DFT results

Mg2CdZn3S6 (P3m1, #156) by MACE-MPA-0 (machine-learned potential) -> volume per atom 22.2 A^3/atom
NbAs (I4_1md, #109) by GGA-PBE -> volume per atom 17.7 A^3/atom; vs measured: volume = 17.39 Å³/atom (diffraction)
Hf2CN (R-3m, #166) by MS2 -> volume per atom 11.8 A^3/atom
Au5Cu3Sn8 (P2/m) by PET-MAD-S 1.6 (machine-learned potential) -> volume per atom 21.3 A^3/atom